Calculated properties

formula  symmetry  system  measured  method  remark  result
C3 N1 Zr4  Pm-3m  using the Ti<sub>4</sub>C<sub>3</sub>N cell parameters  -  rev-vdW-DF2  -  calculated VBM–CBM gap 0.00 eV
CaPdCoP2  F222  -  -  r2SCAN  -  volume 15.5 Å³/atom
Cu4 Fe1 Rh1  Amm2  -  -  PBEsol  -  enthalpy of formation 0.10 eV per atom
Br1 Cl3 Li1 Rb1 Tl2  Pm  -  -  LDA  doubtful: it includes the strain energy of another functional's geometry  enthalpy of formation -1.44 eV per atom
Ag1 B1 C4 P4  P-43m  -  -  PBEsol  -  Poisson's ratio (Hill) 0.486; aggregate compressional wave velocity V<sub>P</sub> 4.394 km/s; v<sub>t</sub> (polycrystal) 0.720 km/s; elastic Debye temperature θ<sub>D</sub> 82.00 K
In1 Sb1 Sn1  P6<sub>3</sub>mc  -2.4% [0001] uniaxial strain  -  r2SCAN  -  lowest zone-centre optic mode frequency (negative when imaginary) 47.63 cm-1
Ge2Bi2S2Te3  R3m  -  -  rev-vdW-DF2  -  enthalpy of formation -0.20 eV per atom
ordered Zn<sub>0.25</sub>Hg<sub>0.75</sub>Se  Amm2  -  -  vdW-DF3-opt2  -  maximum zone-centre vibrational frequency of the computational cell 190.3 cm-1; mixing enthalpy with respect to P42/mnm HgSe and P42/mnm ZnSe 17.32 meV atom⁻¹
Zn3Al2S5Se  R3  -  -  PBEsol  -  bulk elastic modulus 52 GPa
As2 K2 Mg1 Zn1  P-4m2  -  -  PBEsol  -  enthalpy of formation -0.56 eV per atom
As3 Ga2 In4 Sb3  P3m1  -1% [1-100] uniaxial strain  -  r2SCAN  -  volume 29.8 Å³/atom
Ca1 Li2 O2  P-3m1  -  -  MS2  -  calculated VBM–CBM gap 5.04 eV
Al2 S1 Se1 Te1  Cm  -  -  PBEsol  -  hole effective mass m<sub>h</sub>* harmonically averaged over directions 0.679 m₀; arithmetic mean of the Voigt and Reuss shear moduli 17.79 GPa; Hill Young's modulus E<sub>H</sub> 44.19 GPa; Poisson's ratio (Hill) 0.242; aggregate compressional wave velocity V<sub>P</sub> 3.730 km/s
MnPt5  Cmmm  -  -  LDA  -  magnetic moment per atom 0.73 μB/atom
ordered HgSe<sub>0.8</sub>Te<sub>0.2</sub>  R3m  +1.2% [0001] uniaxial strain  -  PBEsol  -  strain energy 0.758 meV atom⁻¹; uniaxial stress (tension positive) 0.680 GPa
B19 VPt  Pmma  +1.5% [001] uniaxial strain  -  PET-OMAD-S (machine-learned potential)  without LO-TO splitting  ω<sub>max</sub>(Γ) 255 cm-1
TiPtZn  P4/nmm  -  -  PBEsol  -  product of resistivity and electron mean free path along the c direction 14.28 10⁻¹⁶ Ω m²
ordered ZnS<sub>0.8</sub>Te<sub>0.2</sub>  I-4m2  -  -  SevenNet-0 (machine-learned potential)  -  arithmetic mean of the Voigt and Reuss shear moduli 23.84 GPa; Hill Young's modulus E<sub>H</sub> 63.66 GPa; elastic stiffness coefficient c<sub>11</sub> 102.7 GPa; elastic stiffness coefficient c<sub>12</sub> 38.03 GPa; elastic stiffness coefficient c<sub>13</sub> 53.09 GPa; elastic stiffness coefficient c<sub>33</sub> 85.57 GPa
C4 Si1 Ta2 W1  P3m1  -0.8% (0001) biaxial strain  -  PBEsol  -  density of electronic states g(E) within roughly 0.2 eV on either side of the Fermi level 0.486 states/eV per atom; strain energy 1.587 meV atom⁻¹; mean in-plane stress σ<sub>∥</sub> (positive = tensile) -2.649 GPa
Ag1 F3 Na2  Immm  -  -  r2SCAN  -  enthalpy of formation -2.33 eV per atom
As1 P1 S4 Sc6  C2/m  -  -  r2SCAN  -  volume 18.4 Å³/atom
IrSb3  Im-3  -  volume 24.73 Å³/atom (diffraction)  SOGGA  -  volume 24.7 Å³/atom
Ge2 Si1 Ta3 Ti3  P-62m  using the Zr<sub>3</sub>Ti<sub>3</sub>Ge<sub>2</sub>Si cell parameters  -  r2SCAN+D3(BJ)+SOC  -  calculated VBM–CBM gap 0.00 eV
K2 S1 Sb2 Se1 Te2  P1  -  -  PBEsol  -  lowest zone-centre optic mode frequency (negative when imaginary) 32.57 cm-1
Ba3 O4 Pt1  I4/mmm  -1% (001) biaxial strain  -  PBEsol  -  lowest zone-centre optic mode frequency (negative when imaginary) -30.74 cm-1; ε<sub>∞</sub> (isotropic average) 5.709; long-wavelength index of refraction (isotropic average) 2.389; extraordinary minus ordinary refractive index -0.241
Ag1 Au2 In1  I-4m2  -  -  PBEsol  -  lowest zone-centre optic mode frequency (negative when imaginary) 70.41 cm-1; 300 K lattice-scattering resistivity in the basal plane 7.407 μΩ cm; c-axis resistivity due to electron-phonon scattering at 300 K 9.446 μΩ cm; electron-phonon coupling parameter 0.377; conduction-electron mean free path at 300 K 13.31 nm
TaRh2Zn  I4/mmm  -  -  revTPSS  -  volume 14.3 Å³/atom
Ba5CaGa2O2  I4/mmm  -  -  HSE06  -  v<sub>t</sub> (polycrystal) 2.095 km/s; elastic Debye temperature θ<sub>D</sub> 221.2 K
K1 O1 Rb1  P4/nmm  -  -  SevenNet-l3i5 (machine-learned potential)  -  lowest zone-centre optic mode frequency (negative when imaginary) -53.99 cm-1
Mg2 Pd2 Sc1  C2/m  -  -  HSE06  -  calculated VBM–CBM gap 0.00 eV
BaMgPd2Zn2  P-3m1  -  -  PBEsol  -  density of electronic states g(E) within roughly 0.2 eV on either side of the Fermi level 0.420 states/eV per atom
InAl2As3  Imm2  at 4 GPa  -  LDA  -  volume 22.9 Å³/atom